crystal	symmetry	system	theory	calculated smallest valence-to-conduction band gap at the same k-point [eV]	measured
3C-aluminium nitride	-	(110)-oriented surface, 6.2 Å slab	HSE	3.975	AlN (F-43m): smallest direct gap 5.93 eV (film, spectroscopic ellipsometry)
rhombohedral zinc silicon nitride	R3m	(11-20)-oriented surface, 7.6 Å slab	GGA-PBE	1.195	-